DFT results

According to SevenNet-l3i5 (machine-learned potential), TaNi6Cd (P4/mmm) has a volume of 12.6 Å³ per atom. At the HSE12s level, La2Fe17 (R-3m) shows a density of states within about 0.4 eV of the Fermi level of 0.415 states/eV per atom, a spin polarisation near the Fermi level of -47.90 % and a largest spin moment on one atom of 3.222 μB. At the HISS level, beta-MnO2 (P42/mnm) shows a theoretical band gap of 2.53 eV. When it is measured, the band gap is 0.26 eV (powder). At the HSE06+D3(BJ) level, ZrSnSSe3 (Cm) (+0.8% biaxial strain in the (100) plane) shows a volume of 24.2 Å³ per atom. According to r²SCAN, TiCu2Al (P63/mmc) (+1.5% biaxial strain in the (0001) plane, other dimensions held) has a mean distance to the nearest neighbour of 2.495 Å, a shortest distance from Al to its first shell of neighbours of 2.499 Å and a longest distance from Al to its first shell of neighbours of 2.499 Å. At the LDA level, CaMgGa4 (P6/mmm) (remark: doubtful: it includes the strain energy of another functional's geometry) shows a formation energy of -0.35 eV per atom. According to HSE06, Sn2Pb3Si3 (Amm2) (remark: doubtful: it includes the strain energy of another functional's geometry) has a formation energy of 0.33 eV per atom. According to LDA, ordered In0.5Ga0.5Te0.75S0.25 (Cmmm) (remark: doubtful: it includes the strain energy of another functional's geometry) has an energy relative to the Fmm2 order of -1.826 meV/atom.